DFT results

formula; symmetry; system; functional; volume [Å3/atom]; experiment
cubic Ba₃Fe₂O₅Br₂; I2₁3; -; r2SCAN+rVV10; 21.1; volume 20.86 Å³/atom (diffraction)
Ge2Te; R3m; -; r2SCAN+D4; 26.4; -
tetragonal TaB; I4₁/amd; -; DFT-PBE; 11.4; TaB (Cmcm): volume 11.21 Å³/atom (diffraction)
ThCr2Si2-type SrCo₂Si₂; I4/mmm; spin-paired calculation; DFT-r2SCAN; 16.5; -
defect chalcopyrite CdIn₂Te₄; -; -; DFT-PBE; 37.3; volume 34.10 Å³/atom (diffraction)
tetragonal MgFe₃B₈O₁₆; P-4; -; r2SCAN+U; 8.5; -
tetragonal Mn₃CrTe₄; I-42m; -; r2SCAN+rVV10; 27.9; -
tetragonal CoCrO₄; I-4; -; r2SCAN+U; 20.1; CoCrO4 (Cmcm): volume 11.92 Å³/atom (diffraction)
hexagonal CsKGeF₆; P6₃mc; -; DFT-r2SCAN; 17.0; -
Pt9B; P-31m; -; DFT-PBE; 15.0; -
monoclinic PON; C2; -; DFT-PBE; 18.9; -
tetragonal Mn₂MoO₅; I4₁/amd; -; r2SCAN+U; 14.2; -